## rock-salt NaBr in Fm-3m, #225
PBEsol+D3(BJ) results
calculated band gap: 4.3 eV
experimental value: band gap = 7.5 eV (NaCl structure)

## 1T-HfSe2 in P-3m1, -1% uniaxial strain along [0001]
DFT (LDA) results
calculated band gap: 0.3 eV
experimental value: unstrained HfSe2 (P-3m1): band gap = 1.1 eV

## SnTiO3 in P2_1/m, #11, -2.4% biaxial strain parallel to (010)
r2SCAN+rVV10 results
calculated band gap: 2.1 eV
experimental value: unstrained SnTiO3 (R-3): band gap = 1.82 eV (powder, diffuse reflectance)

## HfZrNbTe6 in P3m1, #156, -1.6% biaxial strain parallel to (0001)
HSE03 results
calculated band gap: 0.0 eV

## RbC in P-62m, #189, in the CsC lattice
DD-PBE0 results
calculated band gap: 6.5 eV

## Cd3Zn2Se2Te3 in Imm2, #44, -2% biaxial strain parallel to (010)
HSE12+SOC results
calculated band gap: 1.5 eV

## MgTe in F-43m, #216, -3% biaxial strain parallel to (111)
DD-r2SCANH results
calculated band gap: 3.8 eV
experimental value: unstrained MgTe (zincblende, F-43m): band gap = 3.4 eV (direct, low temperature)

## In2Ga4Te3SSe2 in Cm
r2SCAN+D3(BJ) results
calculated band gap: 1.5 eV

## half-Heusler TiPtGe in F-43m, #216, under 12 GPa pressure
ωB97X results
calculated band gap: 5.9 eV

## ZnCd2HgS4 in P-42m
r2SCANh results
calculated band gap: 1.8 eV

## Te in Pm-3m
AM05 results
calculated band gap: 0.0 eV
experimental value: Te (P3121): band gap = 0.34 eV (300 K)

## anatase-type ZrO2 in I4_1/amd, #141
hybrid DFT (HSE06) results
calculated band gap: 5.6 eV
experimental value: ZrO2 (phase not stated): band gap = 5.8 eV (gate oxide)

## Ag4Cl3Br in Pm-3m, #221
WC results
calculated band gap: 0.5 eV

## Y2AuIn in P4/mmm, #123
BLYP results
calculated band gap: 0.0 eV

## Sc3NiCu2 in Cmmm, #65
hybrid DFT (HSE06) results
calculated band gap: 0.0 eV

## Zn6S2Te3Se in P1
hybrid DFT (HSE06) results
calculated band gap: 2.2 eV

## HfOsIrAl in F-43m, #216
sX-LDA results
calculated band gap: 0.3 eV

## Al4As3Sb in R3m, #160
hybrid DFT (HSE06) results
calculated band gap: 1.3 eV

## Sr2Pt2Al in Immm, #71, in the Sr2Pt2Sn lattice
hybrid DFT (HSE06) results
calculated band gap: 0.0 eV

## Ti3MoGa2 in P2/m
DFT (r2SCAN) results
calculated band gap: 0.0 eV

## NiTa in P4/nmm
DFT (r2SCAN) results
calculated band gap: 0.0 eV

## Al4PAs2Sb in Pmm2
DFT (r2SCAN) results
calculated band gap: 1.0 eV

## La2CdCu in P4/mmm, #123, in the La2AgCu lattice
hybrid DFT (HSE06) results
calculated band gap: 0.0 eV

## Au2HgGeTe4 in I-42m, #121, +1% strain along the [100] axis, no transverse cell relaxation
DFT (r2SCAN) results
calculated band gap: 0.0 eV

## Al7P2Bi3Sb2 in R3m, #160
DFT (r2SCAN) results
calculated band gap: 0.0 eV

## WGaAl2 in I4/mmm
hybrid DFT (HSE06) results
calculated band gap: 0.0 eV

## CuCdAlTe3 in Cm
hybrid DFT (HSE06) results
calculated band gap: 1.5 eV

## HgZnCd2Te4 in Pmm2, #25
hybrid DFT (HSE06) results
calculated band gap: 1.1 eV

## Mg4Zn2S4TeSe in Cm, #8, strained +3% in shear between [001] and [010]
mBJ results
calculated band gap: 3.8 eV

## TaAgNiCu in I-4m2, #119, in the TaRhNiCu lattice
r2SCAN+rVV10 results
calculated band gap: 0.0 eV

## BeCdO2 in I-42d, +1% uniaxial strain along [100]
DFT-PBEsol results
calculated band gap: 1.4 eV

## YTi2InC in P4/mmm
SOGGA results
calculated band gap: 0.0 eV